First-principles data

| Crystal | Space group | System | experiment | Theory | V/N [Å^3/atom] |
|---|---|---|---|---|---|
| CaTiO3 | R3m | - | CaTiO3 (Pnma): volume = 11.18 Å³/atom (298 K, diffraction) | GGA-PBEsol | 11.5 |
| rock-salt CaS | Fm-3m | [001] axis strained uniaxially by +2% | unstrained CaS (Fm-3m): volume = 23.03 Å³/atom (diffraction) | revPBE | 24.2 |